ZnAl2GeN4 (I-42m); r2SCAN meta-GGA; B/G: 1.71; vl: 8.66 km/s; shear wave velocity: 4.97 km/s; Debye velocity: 5.52 km/s; Debye temperature θD: 742 K; κL,min: 2.1 W/mK
MnTi4N5 (I4/m); r2SCAN meta-GGA (remark: metallic, and in good metals electrons carry most of the heat); B/G: 1.52; vl: 9.53 km/s; shear wave velocity: 5.64 km/s; Debye velocity: 6.25 km/s; Debye temperature θD: 877 K; κL,min: 2.6 W/mK
CdV2(P2O7)2 (P-1); r2SCAN+U; B/G: 1.89; vl: 6.23 km/s; shear wave velocity: 3.47 km/s; Debye velocity: 3.86 km/s; Debye temperature θD: 503 K; κL,min: 1.4 W/mK
half-Heusler YNiSb; r2SCAN meta-GGA; B/G: 1.60; vl: 5.05 km/s; shear wave velocity: 2.95 km/s; Debye velocity: 3.27 km/s; Debye temperature θD: 352 K; κL,min: 0.80 W/mK
Mg2TiPt9 (P4/mmm); r2SCAN meta-GGA (remark: metallic, and in good metals electrons carry most of the heat); B/G: 2.24; vl: 4.56 km/s; shear wave velocity: 2.41 km/s; Debye velocity: 2.70 km/s; Debye temperature θD: 325 K; κL,min: 0.86 W/mK
Ti2Ni3 (Cmcm); r2SCAN meta-GGA (remark: metallic, and in good metals electrons carry most of the heat); B/G: 3.32; vl: 5.95 km/s; shear wave velocity: 2.76 km/s; Debye velocity: 3.11 km/s; Debye temperature θD: 397 K; κL,min: 1.2 W/mK
2H-WTe2 (P63/mmc); r2SCAN+rVV10; B/G: 1.25; vl: 2.98 km/s; shear wave velocity: 1.85 km/s; Debye velocity: 2.04 km/s; Debye temperature θD: 206 K; κL,min: 0.43 W/mK [measured: WTe2 (Pmn21): Debye temperature = 134 K (from the heat capacity)]
Sc4Ir3Pd (P4/mmm); r2SCAN meta-GGA (remark: metallic, and in good metals electrons carry most of the heat); B/G: 3.39; vl: 4.65 km/s; shear wave velocity: 2.14 km/s; Debye velocity: 2.41 km/s; Debye temperature θD: 280 K; κL,min: 0.76 W/mK
CoMnCrO4 (P4_122); r2SCAN+U; B/G: 2.60; vl: 7.33 km/s; shear wave velocity: 3.70 km/s; Debye velocity: 4.15 km/s; Debye temperature θD: 562 K; κL,min: 1.7 W/mK
La12Ni6Si (Im-3); r2SCAN meta-GGA (remark: metallic, and in good metals electrons carry most of the heat); B/G: 4.68; vl: 2.78 km/s; shear wave velocity: 1.13 km/s; Debye velocity: 1.28 km/s; Debye temperature θD: 127 K; κL,min: 0.31 W/mK
LaPt2Cu3 (Cmmm); r2SCAN meta-GGA (remark: metallic, and in good metals electrons carry most of the heat); B/G: 2.39; vl: 4.40 km/s; shear wave velocity: 2.28 km/s; Debye velocity: 2.55 km/s; Debye temperature θD: 299 K; κL,min: 0.77 W/mK
Ca3SeO6 (P21/c); r2SCAN meta-GGA; B/G: 1.86; vl: 7.52 km/s; shear wave velocity: 4.21 km/s; Debye velocity: 4.69 km/s; Debye temperature θD: 608 K; κL,min: 1.7 W/mK